DFT results

- CrNbO4 (Cmcm), on the lattice of CrVO4: DFT-PBEsol maximum atom-resolved spin moment 2.712 μ_B
- La7Mn2Zn (P4/mbm, tetragonal): DFT-PBE maximum atom-resolved spin moment 2.840 μ_B
- KCr4Mn3O12 (Im-3, cubic): PBE+U maximum atom-resolved spin moment 3.940 μ_B
- Ba6VMn3O14 (Amm2, orthorhombic): DFT-r2SCAN maximum atom-resolved spin moment 3.370 μ_B
- MnBr2 (C2/m, monoclinic), (001) in-plane biaxial strain of +1.6%, no out-of-plane cell relaxation: HSEsol maximum atom-resolved spin moment 4.556 μ_B [measured: unstrained MnBr2 (trigonal, P-3m1): ordered moment = 5 μB (for Mn, 1.35 K)]
- MgEu2Ru2 (P4/mbm, tetragonal): PBE+U maximum atom-resolved spin moment 6.740 μ_B
- V3Fe3C (Fd-3m, cubic): DFT-PBE maximum atom-resolved spin moment 1.420 μ_B
- TiV2As (I4/mcm): DFT-PBE maximum atom-resolved spin moment 0.000 μ_B
- Na4VSiF12 (R-3m): DFT-PBEsol maximum atom-resolved spin moment 0.940 μ_B
- MnTiO2Br2 (Pmm2), on the lattice of MnZrO2Br2: vdW-DF-cx maximum atom-resolved spin moment 4.267 μ_B
- GdRu2Fe2Ge2 (Pnnm, orthorhombic): PBE+U maximum atom-resolved spin moment 6.950 μ_B
- FeZn2Al3 (R-3c, rhombohedral): DFT-PBE maximum atom-resolved spin moment 0.670 μ_B
- Cs2Rb2Co2O5 (C2/c, monoclinic): PBE+U maximum atom-resolved spin moment 2.880 μ_B
- Ag2CoMnF7 (Imma): PBE+U maximum atom-resolved spin moment 3.900 μ_B
- Ni2CrO5 (Cmcm, orthorhombic): DFT-r2SCAN maximum atom-resolved spin moment 2.180 μ_B
- Ni2RuGe (Fm-3m, cubic): AM05 (remark: doubtful) maximum atom-resolved spin moment 0.000 μ_B
- MnAs2P2 (C2/c, monoclinic): DFT-PBE maximum atom-resolved spin moment 1.150 μ_B
- MnTe (I-4m2, tetragonal): DFT-PBEsol maximum atom-resolved spin moment 4.005 μ_B [measured: MnTe (NiAs type, P63/mmc): ordered moment = 5 μB (for Mn)]
- Cs2RuCl6 (Fm-3m), +1.5% uniaxial strain along [001], other dimensions held: DFT-PBEsol maximum atom-resolved spin moment 1.375 μ_B, strain energy Es -0.041 meV atom⁻¹, uniaxial tensile stress (negative in compression) 0.282 GPa
- VSn2S6, nanosheet: DFT-HSE06 maximum atom-resolved spin moment 1.280 μ_B
- Mn2ZnO3 (Immm, orthorhombic): DFT-r2SCAN maximum atom-resolved spin moment 4.480 μ_B
- NiWO4 (P2/c), +1.5% uniaxial strain along [001]: DFT-r2SCAN maximum atom-resolved spin moment 1.649 μ_B [measured: unstrained NiWO4 (P2/c): ordered moment = 2.25 μB (single crystal, for Ni, single-crystal neutron diffraction)]
- Co5O8 (F-43m, cubic): optB88-vdW maximum atom-resolved spin moment 2.558 μ_B
- VAl3O6 (R3, rhombohedral): DFT-PBE maximum atom-resolved spin moment 1.776 μ_B
- Fe2As3O10 (P21/m, monoclinic): PBE+U maximum atom-resolved spin moment 4.090 μ_B
- CaCo11O16 (P-4m2, tetragonal): PBE+U maximum atom-resolved spin moment 2.650 μ_B
- Co3Sn2S2 (R-3m, rhombohedral): DFT (LDA) maximum atom-resolved spin moment 0.244 μ_B [measured: ordered moment = 0.269 μB (rhombohedral shandite-type kagome, for Co, 2 K, neutron powder diffraction)]
- cubic perovskite KNiF3, +2.4% [110] uniaxial strain: PBEsol+U maximum atom-resolved spin moment 1.804 μ_B [measured: unstrained KNiF3 (cubic, Pm-3m): ordered moment = 2.2 μB (for Ni, 4.2 K)]
- Eu2Pd2In (C2/c): PBE+U maximum atom-resolved spin moment 6.750 μ_B
- Ag2CdVF7 (Imma, orthorhombic): PBE+U maximum atom-resolved spin moment 1.900 μ_B
- Fe3GeC2 (P63/mmc, hexagonal): DFT-PBE maximum atom-resolved spin moment 1.570 μ_B
- CdCl2-type CoCl2: PBE+rVV10L maximum atom-resolved spin moment 2.522 μ_B [measured: ordered moment = 3.1 μB (rhombohedral, for Co, neutron diffraction)]